First-principles data

Within DFT-PBEsol, Ti6BSi2 (space group P-62m) is found to have a volume of 14.3 Å³/atom. As measured, it has a volume of 14.86 Å³/atom (diffraction).

Within PET-MAD-S 1.6+D3(BJ) (machine-learned potential), Al$_{4}$Se$_{3}$S (space group No. 156) is found to have a volume of 24.1 Å³/atom.

Within DFT-PBEsol, TaWAs$_{2}$ (space group No. 25) is found to have a volume of 16.5 Å³/atom.

Within DFT-PBE, wurtzite LiF is found to have a volume of 10.3 Å³/atom. Experiment gives LiF (Fm-3m) a volume of 8.17 Å³/atom (diffraction).

Mo (pressurized to 6 GPa) was studied in DFT-r2SCAN, where its volume equals 15.3 Å³/atom. In the lab, Mo (Im-3m) at ambient pressure shows a volume of 15.57 Å³/atom (diffraction).

Within r2SCAN+D3(BJ), ScHO$_{2}$ (space group No. 36) (pressurized to 6 GPa) is found to have a volume of 9.8 Å³/atom.

Within DFT-r2SCAN, RhAl$_{3}$ (space group No. 221) is found to have a volume of 14.3 Å³/atom.

SnSi3 (space group P-4m2) was studied in DFT-PBEsol, where its volume equals 23.2 Å³/atom.

Within DFT-PBEsol, Hf2Mo2CN3 (space group P-6m2) (+3% uniaxial strain along [11-20]) is found to have a volume of 11.0 Å³/atom.

Within DFT-PBEsol, ScInAlN3 (space group Cm) is found to have a volume of 10.8 Å³/atom.

MgZnGeO4 (space group Imma) (-2% uniaxial strain along [100]) was studied in MACE-MPA-0 (machine-learned potential), where its volume equals 10.9 Å³/atom.

SrCaFe$_{2}$O$_{6}$ (space group No. 123) ((100)-plane biaxial strain: +1.5%) was studied in DFT-PBE, where its volume equals 11.3 Å³/atom.